First-principles data

Task: estimate the r2SCAN+SOC result for Zr substituting for Al (6-fold site) in Cu2Al3 in P-3m1 (1 in 27) (remark: doubtful: it includes the strain energy of another functional's geometry).
Answer: energy of substitution 1.1 eV

Q: What does optB88-vdW give for Hf substituting for Nb (3-fold site) in Nb3GaC2 in P63/mmc (1 in 24)?
A: The electronic density of states near the Fermi level (within about 0.4 eV) is 0.331 states/eV per atom.

Q: What does DFT-HSE06 give for the Zn2TaN3 (100) surface in Cmc2_1 (14.6-Å-thick slab)?
A: The calculated band gap is 3.5 eV.
Experimentally, Zn2TaN3 (alloy, P63mc) has a band gap of 2.4 eV (film, UV-Vis absorption).

Task: estimate the DFT-PBEsol result for the (11-20) surface of RbLi2InCl6 in R-3 (12.7 Å film).
Answer: CBM depth below vacuum 4.0 eV

Q: What does r2SCAN+D3(BJ) give for HRhS2 in Pmn21?
A: The ΔHf is -0.5 eV/atom.

Task: estimate the HISS result for the Pb2CdSnTe4 (11-20) surface in R3m (4.5-Å-thick slab).
Answer: calculated band gap 1.8 eV

Q: What does DFT-HSE06 give for Si substituting for B (next to 2 N) in B5N2P2As in I-4m2 (1 in 25)?
A: The calculated widest DOS gap near the Fermi level EF is 0.278 eV and the calculated energy gap between occupied and unoccupied states is 0.000 eV.

Q: What does SG4 give for LaYRu2Pb2Si2 in P-1 (remark: doubtful: it includes the strain energy of another functional's geometry)?
A: The mixing energy relative to LaRuPbSi and YRuPbSi in the P21/m structure is 6.168 meV atom⁻¹.